DFT results

PET-MAD-S 1.6+D3(BJ) (machine-learned potential) gives In2Ga2PSb3 (Cm) a volume per atom of 29.0 Å3/atom.
DFT-PBEsol predicts that CeZr3O8 (Pm-3m) has a volume per atom of 11.4 Å3/atom.
Experimentally, SmOCl (P4/nmm) has a volume of 17.76 Å³/atom (diffraction). SevenNet-0 (machine-learned potential) predicts that SmOCl (P4/nmm) has a volume per atom of 18.3 Å3/atom.
PET-OMat-S (machine-learned potential) gives ZnSb2 (Pa-3) a volume per atom of 25.4 Å3/atom.
PET-MAD-S 1.6 (machine-learned potential) predicts that NiCo2Si6 (Immm) has a volume per atom of 12.6 Å3/atom.
DFT-PBEsol predicts that LiTlGe (P63mc) has a volume per atom of 21.6 Å3/atom.
PBE+D3(BJ) predicts that HfZrPt2Se8 (C2/m) has a volume per atom of 22.3 Å3/atom.
DFT-PBEsol gives Au2In3Sn (R3m) a volume per atom of 23.7 Å3/atom.